InBNP (space group P3m1) | DFT-LDA (remark: without LO-TO splitting) | highest-frequency Γ mode without LO–TO splitting: 1039 cm⁻¹
ordered Sn0.5Si0.5O2 (space group Cmmm), (100) biaxial strain, ε = +0.8% | GGA-PBE (remark: without LO-TO splitting) | highest-frequency Γ mode without LO–TO splitting: 788 cm⁻¹
Ge2Si (space group I-4m2), +1% biaxial strain in the (110) plane | PET-MAD-S 1.6 (machine-learned potential) (remark: without LO-TO splitting) | highest-frequency Γ mode without LO–TO splitting: 394 cm⁻¹
ordered AlP0.5As0.5 (space group R3m) | GGA-PBEsol (remark: without LO-TO splitting) | highest-frequency Γ mode without LO–TO splitting: 416 cm⁻¹
WMoS2Se2 (space group P-6m2), uniaxial strain ∥ [1-100]: -1% | PBE+D3(BJ) (remark: without LO-TO splitting) | highest-frequency Γ mode without LO–TO splitting: 426 cm⁻¹
Ga2Al2P3As (space group Pm), (100) biaxial strain, ε = +2.4% | GGA-PBEsol (remark: without LO-TO splitting) | highest-frequency Γ mode without LO–TO splitting: 406 cm⁻¹
half-Heusler LuNiBi, lattice parameters set to MgNiBi values | GGA-PBE (remark: without LO-TO splitting) | highest-frequency Γ mode without LO–TO splitting: 194 cm⁻¹
ScTaO4 (space group Cmc21) | MACE-MPA-0+D3(BJ) (machine-learned potential) (remark: without LO-TO splitting) | highest-frequency Γ mode without LO–TO splitting: 966 cm⁻¹
PdFe (space group Pm-3m) | GGA-PBE (remark: not the ground state; without LO-TO splitting) | highest-frequency Γ mode without LO–TO splitting: 168 cm⁻¹
niccolite (nickel arsenide) | PET-OMat-S (machine-learned potential) (remark: without LO-TO splitting) | highest-frequency Γ mode without LO–TO splitting: 272 cm⁻¹
Na2MnSnTe4 (space group Cm) | MACE-MPA-0 (machine-learned potential) (remark: without LO-TO splitting) | highest-frequency Γ mode without LO–TO splitting: 168 cm⁻¹
TiMoN2 (space group P-6m2) | PET-OMat-S (machine-learned potential) (remark: without LO-TO splitting) | highest-frequency Γ mode without LO–TO splitting: 628 cm⁻¹
InP (indium phosphide), (001) biaxial strain, ε = -4.5% | SCAN (remark: without LO-TO splitting) | highest-frequency Γ mode without LO–TO splitting: 321 cm⁻¹ [lab value: unstrained InP (zincblende, F-43m): highest zone-centre phonon = 308.2 cm⁻¹ (4.2 K, quoted from earlier work)]
Ba3ZrSn2O9 (space group P4/mmm) | MACE-MPA-0 (machine-learned potential) (remark: without LO-TO splitting) | highest-frequency Γ mode without LO–TO splitting: 657 cm⁻¹
half-Heusler NbCoSb, (001) biaxial strain, ε = +0.8% | GGA-PBEsol (remark: without LO-TO splitting) | highest-frequency Γ mode without LO–TO splitting: 228 cm⁻¹
Hf2V2WMo (space group C2/m) | GGA-PBE (remark: without LO-TO splitting) | highest-frequency Γ mode without LO–TO splitting: 325 cm⁻¹
SrTiRu2Si2 (space group P4mm) | MACE-MPA-0 (machine-learned potential) (remark: without LO-TO splitting) | highest-frequency Γ mode without LO–TO splitting: 320 cm⁻¹
MgZn5O6 (space group R3) | MACE-MPA-0 (machine-learned potential) (remark: without LO-TO splitting) | highest-frequency Γ mode without LO–TO splitting: 506 cm⁻¹
wurtzite CdTe (space group P63mc), +1% biaxial strain in the (0001) plane, other dimensions held | Stillinger-Weber (force field) (remark: without LO-TO splitting) | highest-frequency Γ mode without LO–TO splitting: 200 cm⁻¹ [lab value: unstrained CdTe (F-43m): highest zone-centre phonon = 141 cm⁻¹ (Raman scattering)]
KLaHfZrO6 (space group F-43m) | MACE-MPA-0 (machine-learned potential) (remark: without LO-TO splitting) | highest-frequency Γ mode without LO–TO splitting: 831 cm⁻¹
2H-silver, (10-10) biaxial strain, ε = -1.2% | optB88-vdW (remark: without LO-TO splitting) | highest-frequency Γ mode without LO–TO splitting: 191 cm⁻¹
In3Ga2AlSb6 (space group C222) | PET-OMAD-S (machine-learned potential) (remark: without LO-TO splitting) | highest-frequency Γ mode without LO–TO splitting: 296 cm⁻¹
wurtzite InN (space group P63mc), +3% biaxial strain in the (0001) plane, other dimensions held | GFN1-xTB (tight binding) (remark: without LO-TO splitting) | highest-frequency Γ mode without LO–TO splitting: 404 cm⁻¹ [lab value: InN (F-43m): highest zone-centre phonon = 457 cm⁻¹ (film, Raman scattering)]
GaAlNP (space group P3m1), uniaxial strain ∥ [11-20]: +2.4% | DFT-LDA (remark: without LO-TO splitting) | highest-frequency Γ mode without LO–TO splitting: 670 cm⁻¹
Heusler YAu2In (space group Fm-3m) | AM05 (remark: without LO-TO splitting) | highest-frequency Γ mode without LO–TO splitting: 157 cm⁻¹
cubic perovskite potassium tin iodide (space group Pm-3m) | DFT-LDA (remark: doubtful: the k-mesh, or the interpolation on it, may be too coarse; without LO-TO splitting) | highest-frequency Γ mode without LO–TO splitting: 64 cm⁻¹
MoPdSi2 (space group P21) | PET-OMat-S (machine-learned potential) (remark: without LO-TO splitting) | highest-frequency Γ mode without LO–TO splitting: 396 cm⁻¹
WSSe (space group P-3m1), biaxially strained by +3% in the (0001) plane, cell otherwise fixed | PBE+D3(BJ) (remark: without LO-TO splitting) | highest-frequency Γ mode without LO–TO splitting: 407 cm⁻¹ [lab value: WSSe (P3m1): highest zone-centre phonon = 422 cm⁻¹ (film, 1 layer, 10 K, Raman)]
CdGaAlSe4 (space group I-4), lattice parameters set to ZnGaAlSe4 values | r²SCAN (remark: without LO-TO splitting) | highest-frequency Γ mode without LO–TO splitting: 399 cm⁻¹
ordered Rb0.5K0.5Au (space group Fm-3m), at 4 GPa | GGA-PBE (remark: without LO-TO splitting) | highest-frequency Γ mode without LO–TO splitting: 128 cm⁻¹
HfSnO4 (space group P-4m2) | GGA-PBEsol (remark: without LO-TO splitting) | highest-frequency Γ mode without LO–TO splitting: 685 cm⁻¹
zinc-blende HgSe (space group F-43m), +2.4% biaxial strain in the (111) plane | r²SCAN (remark: without LO-TO splitting) | highest-frequency Γ mode without LO–TO splitting: 111 cm⁻¹ [lab value: unstrained HgSe (F-43m): highest zone-centre phonon = 133 cm⁻¹ (90 K, Raman scattering)]